Calculated properties

| crystal | space group | method | remark | ΔH_f [eV atom⁻¹] | lab value |
|---|---|---|---|---|---|
| YScAl2N4 | P4mm | PBEsol | - | -1.48 | - |
| HfTa3C4 | Pm-3m | PBE | - | -0.76 | - |
| Mo2RuCu | P4mm | PBEsol | - | 0.22 | - |
| Ni2AgGe | Fm-3m | r2SCAN | - | 0.04 | - |
| hexagonal lanthanum(III) oxide | - | r2SCAN | doubtful: it includes the strain energy of another functional's geometry | -3.75 | formation enthalpy = -1792 kJ/mol (powder, 298.15 K, assessed combustion and solution calorimetry) |
| B2 ScRu | Pm-3m | PBEsol+SOC | - | -0.49 | formation enthalpy = -89 kJ/mol (give or take 0.023, by direct synthesis calorimetry) |
| Mg3STe2 | I-4m2 | PET-MAD-S 1.6+D3(BJ) (machine-learned potential) | - | -1.24 | - |
| Hf2NbCN2 | I4mm | AM05 | doubtful: it includes the strain energy of another functional's geometry | -1.51 | - |
| AgAu | P3m1 | PBEsol | - | -0.03 | Ag0.5Au0.5 (alloy, Fm-3m): formation enthalpy = -0.95 kcal/mol (solid solution) |
| B2 CoAl | Pm-3m | PBE | - | -0.61 | formation enthalpy = -26.4 kcal/mol (CsCl type) |
| K2CaF4 | I4/mmm | LDA | doubtful: it includes the strain energy of another functional's geometry | -3.39 | - |
| Ag3Pd | Pm-3m | LDA | - | -0.05 | - |